Simulation summary

formula; space group; case; method; result; observed
InGa3O6; Cm; -; r²SCAN+rVV10; "theoretical widest gap near the Fermi level 2.601 eV; theoretical gap between filled and empty levels 2.601 eV"; (In0.25Ga0.75)2O3 (alloy): band gap = 4.55 eV (PLD film)
Sn₃SiO₈; Cmmm, No. 65; -; revPBE+D3(BJ); "theoretical widest gap near the Fermi level 1.057 eV; theoretical gap between filled and empty levels 1.057 eV"; -
SnSSe; P2/m; Te substituting for Se, 1 in 8; PBE+D3; "theoretical widest gap near the Fermi level 0.595 eV; theoretical gap between filled and empty levels 0.595 eV"; SnSSe (alloy, P-3m1): band gap = 1.59 eV (nanostructure, diffuse reflectance)
SnGeSi₄N₈; Pm, No. 6; -; DFT (r2SCAN); "theoretical widest gap near the Fermi level 3.277 eV; theoretical gap between filled and empty levels 3.277 eV"; -
InGa₃Te₂Se₂; P3m1, No. 156; -; PBE+D3; "theoretical widest gap near the Fermi level 0.460 eV; theoretical gap between filled and empty levels 0.460 eV"; -
HfZrO4; Pc; neutral Zr-on-Hf antisite, 24-atom cell; HSEsol; "theoretical widest gap near the Fermi level 5.565 eV; theoretical gap between filled and empty levels 5.565 eV"; -
SnGe₂O₆; C2/c, No. 15; gallium substituting for tin, on 1 of 4 sublattice sites; hybrid DFT (HSE06); "theoretical widest gap near the Fermi level 3.587 eV; theoretical gap between filled and empty levels 0.599 eV; net spin moment of the cell 1 μB; largest spin moment on one atom 0.348 μB"; -
SiO₂; I4/mcm, No. 140; boron substituting for silicon, on 1 of 8 sublattice sites; HSE06@PBE; "theoretical widest gap near the Fermi level 5.818 eV; theoretical gap between filled and empty levels 1.194 eV; net spin moment of the cell 0.995 μB; largest spin moment on one atom 0.131 μB"; undoped SiO2 (amorphous, fused silica): band gap = 9.0 eV (298 K)